GFN1-xTB (tight binding) run on SnSi2Ge3 (space group Cm), Cm order with 44% unlike pairs finished: isotropic shear modulus μ (Hill approximation) = 31.65 GPa, polycrystalline Young's modulus (Hill) = 82.52 GPa
HSE06 hybrid DFT run on Fe2PCl, atomically thin sheet (remark: doubtful: this k-mesh is coarse for a metal) finished: vacuum work function = 5.37 eV
DFT (PBE) run on tetragonal CuBiOTe (space group P4/nmm), (001) plane strained biaxially by +1% finished: mean atomic volume = 20.2 Å^3/atom
optB88-vdW run on RuPtIr2Si8 (space group P2/m), at 2.5 GPa finished: electronic density of states near the Fermi level (within about 0.4 eV) = 0.364 states/eV per atom
HSE06@PBE run on monoclinic In2Ge2O7 finished: calculated Eg = 3.77 eV; vs lab value: band gap = 4.43 eV
PBE+D3(BJ) run on orthorhombic Mo3ReS8 (space group Pmm2), (010) plane strained biaxially by +2% (remark: doubtful) finished: electronic density of states near the Fermi level (within about 0.4 eV) = 0.266 states/eV per atom
DFT (PBEsol) run on orthorhombic BiTaO4 (space group Cmmm) finished: crystal density = 8.925 g/cm^3, mean nearest-neighbour (NN) spacing = 2.037 Å, a-axis lattice constant = 7.194 Å, unit-cell parameter b = 7.302 Å, c = 3.216 Å, avg. NN distance at the Bi site (6 neighbors) = 2.334 Å; vs lab value: BiTaO4 (phase not stated): density = 9.149 g/cm³ (from XRD lattice parameters)
PET-OMat-S (machine-learned potential) run on TiSSe, atomically thin sheet, uniaxial ΔL/L0 = -1.2% along the in-plane direction orthogonal to a shortest lattice vector finished: E(ε) − E(0) = 0.983 meV/atom, uniaxial stress as force per unit width (positive for tension) = -0.763 N/m
rev-vdW-DF2 run on Fe2SeTe (space group P4mm), -3.6% biaxial strain in the (001) plane, other dimensions held finished: electronic density of states near the Fermi level (within about 0.2 eV) = 0.681 states/eV per atom, mean magnitude of the group velocity on the Fermi surface = 3.005 10⁵ m/s, spin polarization near the Fermi level = -0.44 %, maximum spin magnetic moment on a single atom = 1.820 Bohr magnetons, E(ε) − E(0) = 32.57 meV/atom, mean in-plane stress σ∥ (positive = tensile) = -8.187 GPa
MACE-MPA-0 (machine-learned potential) run on trigonal RhCo (space group P3m1), +2.4% (0001) biaxial strain, out-of-plane dimension fixed finished: E(ε) − E(0) = 24.65 meV/atom, mean in-plane stress σ∥ (positive = tensile) = 11.91 GPa
DFT (PBEsol) run on rhombohedral PbSnSTe (space group R3m) finished: calculated Eg = 0.22 eV
DFT (PBE) run on rhombohedral ScGaAl2O6 (space group R3) finished: bulk elastic modulus = 198 GPa
MS2 run on In2SeS, sheet finished: calculated lowest direct band-gap energy E_dir = 2.139 eV
DFT (PBE) run on trigonal WMoN2 (space group P-3m1), uniaxially strained by -3% along [1-100] finished: a-axis lattice constant = 2.799 Å, c = 5.786 Å, crystal density = 12.77 g/cm^3, mean nearest-neighbour (NN) spacing = 2.174 Å, shortest Mo–neighbor distance in the first coordination shell = 2.179 Å, first-shell Mo bond distance (max.) = 2.189 Å
PET-OMAD-S (machine-learned potential) run on trigonal InAl2P3 (space group P3m1) finished: isotropic shear modulus μ (Hill approximation) = 36.28 GPa, polycrystalline Young's modulus (Hill) = 93.89 GPa, stiffness matrix element C11 = 131.4 GPa, stiffness matrix element C12 = 51.89 GPa, stiffness matrix element C13 = 43.16 GPa, stiffness matrix element C33 = 144.7 GPa
DFT (PBEsol) run on orthorhombic AuGaPAs (space group Pmm2) finished: formation energy from the elements = -0.03 eV atom⁻¹
LAK run on Ni2CuAl3 (space group P4mm), +1.6% uniaxial strain along [001] finished: calculated Eg = 0.00 eV
DFT (PBE) run on moissanite-6H (SiC), initialized in the P63mc phase finished: energy per atom referenced to the R3m structure = -0.77 meV/atom
DFT-LDA run on Na4Cd2CS2 (space group P4/mmm), on the lattice of Na4Mg2CS2 finished: calculated Eg = 0.00 eV
PBEsol0 run on trigonal InGa5As6 (space group P3m1), uniaxially strained by -3% along [0001] finished: calculated lowest direct band-gap energy E_dir = 1.469 eV
DFT-LDA run on monoclinic ZnCd2Hg3S3Te3 (space group Cm) finished: formation energy from the elements = -0.33 eV atom⁻¹
DFT (PBE) run on ε-Ag3Sn (space group Pmmn), +0.75% uniaxial strain along [100] finished: a-axis lattice constant = 4.925 Å, unit-cell parameter b = 6.068 Å, c = 5.212 Å, crystal density = 9.430 g/cm^3, mean nearest-neighbour (NN) spacing = 2.974 Å, shortest Ag–neighbor distance in the first coordination shell = 2.967 Å; vs lab value: Ag3Sn (Pmmn): a = 2.99, c = 4.81 Å (on the paper's own axes); unstrained Ag3Sn (Cu3Ti type (oP8), Pmmn): density = 9.93 g/cm³
HSE06 hybrid DFT run on monoclinic Ta3VO10 (space group Pm) finished: calculated Eg = 2.24 eV
DFT (PBE) run on tetragonal Sr3FeWO7 (space group I4mm), shear strain of +3.6% between the [001] and [110] directions finished: maximum spin magnetic moment on a single atom = 3.307 Bohr magnetons, E(ε) − E(0) = 2.858 meV/atom, τ_shear = 1.829 GPa
r2SCAN meta-GGA run on orthorhombic Ti3MoAl8 (space group Amm2), uniaxially strained by +0.75% along [100] finished: first-shell Ti bond distance (max.) = 3.055 Å, average transverse strain = -0.204 %
r2SCAN meta-GGA run on cubic CoAl (space group P2_13) finished: electronic density of states near the Fermi level (within about 0.2 eV) = 0.824 states/eV per atom
DFT (PBE) run on monoclinic GeSi3O8 (space group C2/m), +3% (100) biaxial strain, out-of-plane dimension fixed (remark: doubtful) finished: E(ε) − E(0) = 29.06 meV/atom
r2SCAN meta-GGA run on tetragonal Ca2TiRuO6 (space group I4/m) finished: crystal density = 4.766 g/cm^3, mean nearest-neighbour (NN) spacing = 2.043 Å, a-axis lattice constant = 5.380 Å, c = 7.827 Å, avg. NN distance at the Ca site (12 neighbors) = 2.728 Å
SevenNet-l3i5+D3(BJ) (machine-learned potential) run on rhombohedral La2ScAlO6 (space group R-3) finished: isotropic shear modulus μ (Hill approximation) = 74.84 GPa, polycrystalline Young's modulus (Hill) = 196.1 GPa, stiffness matrix element C11 = 291.3 GPa, stiffness matrix element C12 = 142.2 GPa, stiffness matrix element C13 = 100.0 GPa, stiffness matrix element C33 = 286.4 GPa
r2SCAN meta-GGA run on beta-NaS (space group P63/mmc), +2% biaxial strain in the (0001) plane finished: mean atomic volume = 22.4 Å^3/atom; vs lab value: unstrained NaS (R-3m): volume = 26.23 Å³/atom (diffraction)
DFT (PBE) run on rhombohedral BaSr2P2O8 (space group R-3m), (0001) plane strained biaxially by +3% finished: a-axis lattice constant = 5.685 Å, c = 20.14 Å, crystal density = 4.439 g/cm^3, mean nearest-neighbour (NN) spacing = 1.795 Å, shortest P–neighbor distance in the first coordination shell = 1.555 Å, first-shell P bond distance (max.) = 1.569 Å
EAM (force field) run on monoclinic CoPt2Ni (space group Cm), uniaxially strained by -1% along [100] finished: mean atomic volume = 12.7 Å^3/atom